Li2PtBr6 [P-31m] / HSE06+D3 / enthalpy of formation: -0.96 eV/atom
RbTiMo2O8 [P-3m1] / r²SCAN / density: 3.57 g/cc / energy relative to competing phases: 49 meV/atom / cohesive energy (E_coh): 5.72 eV/atom
CdSbS2Br [C2/m] / PBE / mean atomic volume: 26.0 A^3/atom; vs experiment: volume 24.56 Å³/atom (293 K, diffraction)
BaPd2Sn2 [P4/nmm] / r²SCAN / mean atomic volume: 24.5 A^3/atom
Fe3Co4As [Im-3m], transition: Curie / PBE linear response, mean field / mean-field Curie temperature from linear-response theory: 1916 K
HT-CuCN [R3m] / r²SCAN / high-frequency dielectric constant: 3.84 / lowest optical phonon frequency ω_opt(Γ): 184 cm⁻¹ / highest optical phonon frequency for q → 0 including the nonanalytic term: 2214 cm⁻¹
Li2MnF4 [Aea2] / r2SCAN+U / enthalpy of formation: -3.03 eV/atom
(CNCl)3(CCl4) [R3] / r2SCAN+rVV10 / mean atomic volume: 26.0 A^3/atom
KBaPtSb [Ama2] / PBEsol / density: 6.84 g/cc / density of states at the Fermi energy: 0.09 per eV per atom
CoF3 [Immm] / r2SCAN+U / density: 3.82 g/cc; vs experiment: CoF3 (R-3c): density 3.9 g/cm³
MnCr2Se4 [Fd-3m] / HSE06 / enthalpy of formation: -0.96 eV/atom
Ho5In3 [I4/mcm] / r²SCAN / enthalpy of formation: -0.50 eV/atom